Calculated properties

Crystal & Symmetry & Case & observed & Method & Remark & Result \\
\hline
AgGaSSe & I2$_{1}$2$_{1}$2$_{1}$, no. 24 & - & - & r2SCAN meta-GGA & - & volume 23.1 Å³ per atom \\
CaInVF6 & P312 & - & - & HSEsol & - & volume 17.6 Å³ per atom \\
MoTaAlC & P$\bar{6}$m2, no. 187 & - & - & HSE06 hybrid DFT & doubtful: it includes the strain energy of another functional's geometry & formation energy -0.42 eV per atom \\
CoPtCu & P4/nmm & - & - & MACE-MPA-0 (machine-learned potential) & - & volume 13.1 Å³ per atom \\
KLiPdF6 & P312 & - & - & r2SCAN meta-GGA & doubtful & hole mass (harmonic mean over directions) 6.931 m_e \\
Zr$_{4}$Ru & I4/m, no. 87 & - & - & DFT (PBEsol) & - & bulk modulus 120 GPa \\
ordered In$_{0.375}$Ga$_{0.625}$P$_{0.25}$As$_{0.75}$ & R3m, no. 160 & +1.6% (0001) biaxial strain & - & mBEEF & - & theoretical band gap 0.20 eV \\
InGa6As4Sb3 & Cm & - & - & HSE06 hybrid DFT & - & theoretical smallest direct gap 0.407 eV \\
ordered Mg$_{0.75}$Zn$_{0.25}$O & C2/m, no. 12 & (100) in-plane biaxial strain of +1.5%, no out-of-plane cell relaxation & - & HSEsol & - & theoretical smallest direct gap 5.182 eV \\
MgIn$_{3}$ & Fmmm, no. 69 & - & - & HSE12 & - & theoretical band gap 0.00 eV \\
CuGe2Te3 & Imm2 & - & - & HSE06 hybrid DFT & - & formation energy -0.03 eV per atom \\
CoPtGe$_{2}$Si$_{2}$ & R$\bar{3}$m, no. 166 & - & - & MS-PBEl & - & formation energy -0.34 eV per atom \\
InAl$_{2}$N$_{3}$ & P$\bar{3}$m1, no. 164 & +1.6% uniaxial deformation along [11$\bar{2}$0], cell otherwise fixed & - & HSE06+BSE & - & refractive index at 589 nm with excitons 2.530 \\
ZnSc$_{2}$GeO$_{6}$ & P$\bar{3}$m1, no. 164 & - & - & rVV10 & - & bulk modulus 104 GPa \\
ordered Mg$_{0.375}$Cd$_{0.125}$Zn$_{0.5}$Te & P3m1, no. 156 & - & - & PET-OMAD-S (machine-learned potential) & - & formation energy -0.54 eV per atom \\
VCrW & Fmm2, no. 42 & - & - & r2SCAN meta-GGA & - & density 11.81 g/cm³; mean distance to the nearest neighbour 2.562 Å; mean distance from V to its 8 nearest neighbours 2.600 Å; mean distance from Cr to its 8 nearest neighbours 2.568 Å \\
SrCuSb & P63/mmc & - & - & SevenNet-l3i5 (machine-learned potential) & - & volume 26.5 Å³ per atom \\
ordered Ag$_{2}$Si$_{0.5}$Ge$_{0.5}$S$_{3}$ & Cm, no. 8 & - & - & DFT (PBEsol) & - & density of states within about 0.4 eV of the Fermi level 0.115 states/eV per atom \\
Ti3NbNi2 & P4/mmm & - & - & DFT (PBEsol) & - & volume 14.3 Å³ per atom \\
tetrataenite (NiFe) & - & under uniaxial strain of +3% in the [100] direction & unstrained NiFe (alloy, Fm-3m): ordered moment = 2.6 μB (for Fe, neutron diffuse scattering) & WC & - & density of states within about 0.2 eV of the Fermi level 0.690 states/eV per atom; mean Fermi velocity 4.194 10⁵ m/s; spin polarisation near the Fermi level -49.86 %; largest spin moment on one atom 2.654 μB \\
InAl$_{2}$P$_{3}$ & I$\bar{4}$m2, no. 119 & +1% (001) biaxial strain & - & MS-B86bl & - & energy relative to the unstrained cell 1.620 meV/atom; mean in-plane stress, positive in tension 1.196 GPa \\
ordered Mg$_{0.5}$Zn$_{0.5}$S$_{0.5}$Se$_{0.5}$ & Pmm2, no. 25 & - & - & r2SCAN meta-GGA & - & lowest optical phonon at the zone centre (negative if imaginary) 84.29 cm⁻¹; mean lattice thermal conductivity at 300 K 15.98 W/(m K); mean lattice thermal conductivity at 300 K with a single isotope of each element 16.92 W/(m K) \\
Nb$_{2}$VRh & P4/mmm, no. 123 & - & - & r2SCAN meta-GGA & - & density of states within about 0.2 eV of the Fermi level 0.841 states/eV per atom; mean Fermi velocity 3.075 10⁵ m/s; Drude plasma energy (mean over directions) 4.206 eV; Drude plasma energy (in the basal plane) 4.526 eV; Drude plasma energy (along c) 3.479 eV; resistivity times mean free path, ρλ (mean over directions) 11.06 10⁻¹⁶ Ω m² \\
Y$_{3}$RuAu$_{2}$ & P4/mmm, no. 123 & - & - & r²SCAN+rVV10 & - & density of states within about 0.2 eV of the Fermi level 0.551 states/eV per atom \\